Computed values

With PBEsol, we obtain for InAlO<sub>3</sub> in R3 (-1.5% biaxial (0001) strain at constant perpendicular cell length) a ⟨σ<sub>∥</sub>⟩ (tension positive) of -7.190 GPa. Calculations on Sn<sub>2</sub>V<sub>4</sub>C<sub>3</sub>Ge<sub>3</sub> in P3m1 with PBEsol yield a magnetization M of 0.2 Bohr magnetons per atom. With r²SCAN+D3(BJ), we obtain for calcite LuBO<sub>3</sub> ((0001) in-plane biaxial strain of -2%) a m<sub>e</sub>* of 0.50 m_e. With PBE+D3, we obtain for Li<sub>3</sub>Ga in Fm-3m (constrained to the Li<sub>3</sub>Ag lattice) (remark: without LO-TO splitting) a top zone-centre optical mode of 396 1/cm. Calculations on CaCu5-type ThNi<sub>5</sub> with optB86b-vdW yield a magnetization M of 0.1 Bohr magnetons per atom. With MACE-MPA-0 (machine-learned potential), we obtain for Fe<sub>2</sub>Mn in I4/mmm a volume per atom of 11 Å³ per atom. With HSE06, we obtain for SrPbZrTiO<sub>6</sub> in Pmm2 (ε = +3% along [001], all other strain components zero) a calculated band gap E<sub>g</sub> of 3.7 eV. Calculations on RuCo<sub>4</sub>Si<sub>10</sub> in C2/m with r2SCAN yield a density of states N(E) averaged over approximately E<sub>F</sub> ± 0.4 eV of 0.294 states/eV per atom. Calculations on an isolated sheet of SbSBr (constrained to the NiSBr lattice) with HSEsol yield a calculated band gap E<sub>g</sub> of 0.0 eV. Calculations on Al4AsSb3 in Amm2 with PBE+D3(BJ) yield a heat of formation of -0.2 eV per atom. Calculations on AuSbV2O7 in C2 (-1.5% biaxial strain in the (001) plane) with PBEsol yield a volume per atom of 14 Å³ per atom. With GW (G0W0 from PBE), we obtain for Al3PAs2 in I-4m2 (-1.5% uniaxial strain along [100]) a calculated band gap E<sub>g</sub> of 2.0 eV. With HSE06@PBE, we obtain for InGaAl2Se6 in Cm, monoclinic (under biaxial strain of -1.2% in the (001) plane) a calculated band gap E<sub>g</sub> of 2.1 eV. Calculations on RuFeAl2 in P4/mmm (at 4 GPa) with r2SCAN (remark: doubtful) yield a largest atomic spin magnetic moment of 1.963 Bohr magnetons. Calculations on B<sub>6</sub>N<sub>5</sub>P in R3 (-3.6% biaxial (0001) strain at constant perpendicular cell length) with GFN1-xTB (tight binding) yield a calculated lowest direct bandgap of 6.476 eV. With PBEsol, we obtain for Cu<sub>5</sub>Co<sub>3</sub> in Im-3m a heat of formation of 0.2 eV per atom. With PET-MAD-S 1.6 (machine-learned potential), we obtain for Li<sub>2</sub>InAl in Fm-3m a Hill-averaged shear modulus G<sub>H</sub> of 22.86 GPa, a polycrystalline Young's modulus (Hill) of 57.47 GPa, an elastic constant C<sub>11</sub> of 45.70 GPa, an elastic constant C<sub>12</sub> of 36.29 GPa, an elastic constant C<sub>44</sub> of 55.66 GPa and a ν (Hill average) of 0.257. With PBE, we obtain for V<sub>4</sub>Ni<sub>4</sub>SnSi<sub>3</sub> in P-43m (ε = -2.4% along [111], all other strain components zero) (remark: doubtful) a density of states N(E) averaged over approximately E<sub>F</sub> ± 0.4 eV of 0.918 states/eV per atom and a near-E<sub>F</sub> spin polarization of 71.41 %. With MACE-MPA-0 (machine-learned potential), we obtain for Mn<sub>2</sub>NiCo in C2/m (pressure: 7.5 GPa) a volume per atom of 11 Å³ per atom. Calculations on Ge<sub>2</sub>V<sub>3</sub>C<sub>3</sub>Sn<sub>2</sub> in P3m1 with PBE yield a heat of formation of 0.7 eV per atom. With PBE, we obtain for TiNb in Cmmm (remark: without LO-TO splitting) a top zone-centre optical mode of 172 1/cm. Calculations on Rb<sub>2</sub>MnSe<sub>2</sub> in Ibam (+2.4% biaxial (100) strain at constant perpendicular cell length) with PBE yield a magnetization M of 1.0 Bohr magnetons per atom. With r2SCAN, we obtain for InAu<sub>7</sub>O<sub>4</sub> in C2/m (remark: doubtful) a directionally averaged hole effective mass (harmonic mean) of 1.056 m_e. With CHGNet 0.3.0+D3(BJ) (machine-learned potential), we obtain for KYS<sub>2</sub> in R-3m (pressure: 1 GPa) (remark: without LO-TO splitting) a top zone-centre optical mode of 237 1/cm. Calculations on MoCrC<sub>2</sub> in P-3m1 with PBEsol yield a crystallographic density D<sub>x</sub> of 7.718 g/cm^3, a mean nearest-neighbor separation of 2.083 Å, a lattice parameter a of 2.805 Å, a c of 5.431 Å and a mean Cr-site bond distance (CN = 6) of 2.052 Å. Calculations on NbNiAl<sub>2</sub> in I-4m2 with PBEsol yield a lowest q = 0 optical phonon frequency ν<sub>opt</sub> (minus sign if imaginary) of 130.9 1/cm. Experimentally, ScAg (Pm-3m) has a volume of 19.86 Å³/atom (diffraction). With PBEsol, we obtain for CsCl-type ScAg a volume per atom of 19 Å³ per atom. With PBE, we obtain for an isolated sheet of MoTiSe<sub>4</sub> (constrained to the HfTiSe<sub>4</sub> lattice) a magnetization M of 0.1 Bohr magnetons per atom. Calculations on Mn<sub>2</sub>O<sub>3</sub> in Ia-3 with PBE yield a magnetization M of 1.6 Bohr magnetons per atom. Calculations on InAlS<sub>3</sub> in R32 with SevenNet-l3i5 (machine-learned potential) yield a heat of formation of -0.8 eV per atom. In experiments on MnWO4 (P2/c), a = 4.824, b = 5.75, c = 4.99 Å (on the paper's own axes). In experiments on unstrained MnWO4 (huebnerite, P2/c), the density is 7.2 g/cm³ (mineral, from specific gravity). Calculations on hübnerite (MnWO4) (under biaxial strain of +3% in the (100) plane) with PBEsol yield a lattice parameter a of 4.606 Å, a unit-cell parameter b of 5.893 Å, a c of 5.126 Å, a crystallographic density D<sub>x</sub> of 7.229 g/cm^3, a mean nearest-neighbor separation of 1.897 Å and a shortest W nearest-neighbour distance of 1.808 Å. With PBE, we obtain for Ge<sub>3</sub>Si<sub>7</sub> in Cm (under uniaxial strain of -1.6% in the [010] direction) a distance from Ge to its farthest first-shell neighbor of 2.447 Å and an average strain perpendicular to the loading direction of 0.312 %.